Formula  Symmetry  Case  Theory  Remark  Result  observed
PbZnAg2S4  I-42m  at 3 GPa  DFT (r2SCAN)  -  atomic volume 23 Å^3/atom  -
Sr2PtSe  P4/mmm  -  DFT-PBEsol  -  compression modulus 47 GPa  -
β1-AlCu3  -  under uniaxial strain of +1.5% in the [111] direction, other dimensions fixed  hybrid DFT (HSE06)  -  theoretical band gap E_g 0.0 eV  -
SnTlYI6  P312  lattice parameters set to YTlGeI6 values  DFT-PBEsol  without LO-TO splitting  highest phonon wavenumber at q = 0 (without LO–TO splitting) 171 cm⁻¹  -
SnGeSTe  R3m  +0.8% biaxial strain in the (0001) plane  hybrid DFT (HSE06)  doubtful: the k-points may have missed a band edge, or a crossing of bands  theoretical band gap E_g 0.4 eV  -
TiGeTe4  P21212  -  optB86b-vdW  -  N(E) within ~0.4 eV of E_F 0.591 states/eV per atom  -
L12 Au3Ni  -  -  DFT (LDA)  doubtful  N(E) within ~0.2 eV of E_F 0.559 states/eV per atom; Fermi velocity averaged over the Fermi surface 5.165 10⁵ m/s  -
ScHBrI  P63mc  -  r2SCAN+D3(BJ)  -  CBM effective mass 1.37 m_e  -
Sc3CdN  Pm-3m  -  hybrid DFT (HSE06)  -  theoretical band gap E_g 0.0 eV  -
Au3Ag2Ca  R3m  -  DFT (r2SCAN)  -  N(E) within ~0.4 eV of E_F 0.343 states/eV per atom; ω_max(Γ) of the simulation cell 226.2 cm⁻¹; energy relative to the composition-weighted average of CaAu5 and CaAg5 in their F-43m forms -59.49 meV per atom  -
Al4N3P  P-43m  at 12 GPa  revPBE0  doubtful  theoretical band gap E_g 1.2 eV  -
Al2Mn  P4/mmm  lattice parameters set to MnGa2 values  r2SCAN+SOC  -  N(E) within ~0.2 eV of E_F 0.439 states/eV per atom; highest spin magnetic moment among all atomic sites 2.253 μ_B; magnitude of the largest atomic orbital magnetic moment 0.003 μ_B  -
AlCuTi2  P4/mmm  -  PET-OMat-S (machine-learned potential)  doubtful: the cell is unstable against strain in DFT  compression modulus 115 GPa  -
In3AlZn2Ti6  I4mm  -  PET-OMAD-S (machine-learned potential)  -  E_form -0.2 eV/atom  -
AlGa3InN5  R3m  +1.6% biaxial strain in (0001), no Poisson relaxation  DFT (LDA)  -  theoretical minimum vertical band gap 0.804 eV  -
Mg2SiGeP4  I-4  -  PET-OMat-S (machine-learned potential)  -  compression modulus 67 GPa  -
TiTe2  I4/mmm  -  SCAN+rVV10  -  atomic volume 25 Å^3/atom  TiTe2 (P-3m1): volume 26.76 Å³/atom (diffraction)
LaFCl2  P63/mmc  -  PBEsol+D3  -  atomic volume 23 Å^3/atom  -
LiTiRuBi  F-43m  -  DFT (r2SCAN)  -  atomic volume 16 Å^3/atom  -
Zn2PbCs2Se3S  Cm  -  DFT-PBEsol  -  E_form -0.9 eV/atom  -
InScRb2IBr5  P1  -  DFT (r2SCAN)  -  E_form -1.8 eV/atom  -
Cu2Co  C2/m  -  DFT-PBEsol  -  total magnetic moment per atom 0.5 μB per atom  -
Ba2Mg2SiGe  Pmc21  -  MACE-MPA-0 (machine-learned potential)  -  Voigt–Reuss–Hill shear modulus 17.76 GPa; VRH-averaged elastic modulus E 45.54 GPa; isotropic Poisson ratio (VRH) 0.282; polycrystalline longitudinal elastic wave velocity v_l 3.777 km s⁻¹; aggregate shear-wave velocity V_S 2.080 km s⁻¹; Θ_D (elastic) 225.7 K  -
CaInVF6  P312  -0.75% uniaxial strain along [0001]  DFT-PBEsol  -  atomic volume 17 Å^3/atom  -
IrLa6O12  R-3  under uniaxial strain of +0.8% in the [0001] direction  DFT-PBEsol  -  theoretical band gap E_g 0.6 eV  -
GaW2Si3  P4mm  -  mBEEF  -  N(E) within ~0.2 eV of E_F 0.313 states/eV per atom  -
Sc2SbTe  R3m  -  DFT (LDA)  -  wavenumber of the lowest-lying optical phonon at the Brillouin zone centre (negative if imaginary) 112.2 cm⁻¹  -
lanthanum indium oxide  P63/mmc  -  r2SCANh  -  theoretical band gap E_g 3.5 eV  -
Ti3Ta3Ge2Si  P-62m  -  DFT (r2SCAN)  -  N(E) within ~0.2 eV of E_F 0.746 states/eV per atom  -
hexagonal close-packed nickel  -  applied [1-100]–[11-20] shear of +3%  HSE12  -  wavenumber of the lowest-lying optical phonon at the Brillouin zone centre (negative if imaginary) 124.4 cm⁻¹  -
3R-silver gallate  -  biaxial ε_∥ = -3%, (0001) plane  LAK  -  ΔE vs. the undeformed cell 24.23 meV per atom; average in-plane stress (tensile positive) -10.62 GPa  -
Al4Ir5Ge  P4/mmm  under uniaxial strain of -2% in the [110] direction  DFT (r2SCAN)  -  atomic volume 14 Å^3/atom  -